r²SCAN gives Na3TbCl6 (#146) a highest piezoelectric coupling k² for thickness-longitudinal vibration of 0.0 %, a largest d_33 over all crystal orientations of 1.6 pC/N, a maximum longitudinal piezoelectric stress coefficient of 0.03 C/m², a largest transverse piezoelectric stress coefficient e31,f of a film clamped in plane of 0.07 C/m², a maximum longitudinal piezoelectric voltage coefficient of 30.2 mV m/N and a maximum energy harvesting figure of merit e31,f²/ε of 0.1 GPa.
GGA-PBEsol predicts that Nb8Pd (#69) has a mass density of 9.14 g/cm³ and a total DOS at the Fermi energy of 1.17 per eV per atom.
HSE predicts that calcium pyroniobate (#9) has a high-frequency dielectric constant of 4.40, a lowest zone-centre optical mode frequency of 60 cm⁻¹, a highest phonon frequency at Γ with the non-analytical term correction of 904 cm⁻¹, a phonon contribution to the static relative permittivity of 78.5 and a mean polar phonon frequency of 112 cm⁻¹.
r²SCAN gives Nb3S4 (#176) a net magnetization of 0.00 Bohr magnetons per atom.
r2SCAN+rVV10 predicts that BeICl (#55) has a net magnetization of 0.00 Bohr magnetons per atom.
r2SCAN+rVV10, averaged at 300 K gives cesium silver bismuth chloride double perovskite (#225) an avg. m_h* of 0.46 m0.
r²SCAN predicts that La2MgO4 (#64) has a cell volume per atom of 13.7 Å³ per atom.
r2SCAN+rVV10, for the best-conducting or the mean polarisation gives Pt5CdAs (#123) a lowest plasmon energy for the electric field along the most conductive direction or averaged over directions of 20.65 eV.
r2SCAN+rVV10 predicts that CaIn2Te3I2 (#156) has a formation enthalpy of -0.93 eV per atom.
HSE predicts that BiAlBr6 (#146) has a calculated VBM–CBM gap of 3.95 eV.
r²SCAN gives Ca3Cd3H2 (#99) a formation enthalpy of -0.44 eV per atom.
HSE06+D3 predicts that Sr2Pb2TeBr6 (#44) has a cell volume per atom of 30.3 Å³ per atom.
r²SCAN gives LuAlF6 (#14) a net magnetization of 0.00 Bohr magnetons per atom.
r²SCAN gives TlPb2Nb3O10 (C2/m) a m_e* of 2.07 m0.
In experiments on CaSnSiO5 (C2/c), the density is 4.3 g/cm³ (malayaite). r2SCAN+rVV10 predicts that CaSnSiO5 (#15) has a mass density of 4.57 g/cm³, an energy above the lowest-energy combination of other phases of -7 meV atom⁻¹ and an atomization energy per atom of 5.91 eV per atom.
r2SCAN+rVV10, for the best-conducting or the mean polarisation gives RbRh2P2 (#139) a lowest plasmon energy for the electric field along the most conductive direction or averaged over directions of 13.95 eV.
r2SCAN, for the best-conducting or the mean polarisation gives Lu2YS4 (#65) a photon energy at which the interband ε_2 reaches 1 for the best-conducting or the mean polarization of 3.23 eV and a lowest plasmon energy for the electric field along the most conductive direction or averaged over directions of 1.66 eV.
Experiment gives Cr2Se3 (M (monoclinic, I2/m), C2/m) a density of 5.84 g/cm³ (X-ray density). Experiment gives Cr2Se3 (phase not stated) a cohesive energy of 3.47 eV per atom (heats of formation). r²SCAN gives rhombohedral dichromium triselenide (#148) a mass density of 5.53 g/cm³, an energy above the lowest-energy combination of other phases of -26 meV atom⁻¹, an atomization energy per atom of 3.75 eV per atom and a total DOS at the Fermi energy of 0.03 per eV per atom.
r²SCAN predicts that VMnCo3Sn (P-3m1) has a mass density of 8.64 g/cm³, an energy above the lowest-energy combination of other phases of 21 meV atom⁻¹, an atomization energy per atom of 4.36 eV per atom and a total DOS at the Fermi energy of 0.42 per eV per atom.
As measured, YH3 (P-3c1) has a volume of 9.57 Å³/atom (diffraction). r²SCAN gives YH3 (I4/mmm) a cell volume per atom of 8.6 Å³ per atom.
r²SCAN gives KCaIrH6 (F-43m) a hydrostatic charge constant (d_h) of 0.0 pC/N, a maximum shear piezoelectric coefficient of 30.5 pC/N and a maximum thickness-shear mode (TSM) coupling k² of 18.1 %.
r2SCAN, from the optical spectrum predicts that In2NbMoS4 (#25) (wavelength: 633, thickness: 10) has an intraband plasma frequency of 4.61 eV.
r²SCAN gives K5BiMoO4 (#111) a cell volume per atom of 29.9 Å³ per atom.
r²SCAN gives ordered Hf0.5Zr0.5N (#166) a cell volume per atom of 11.8 Å³ per atom.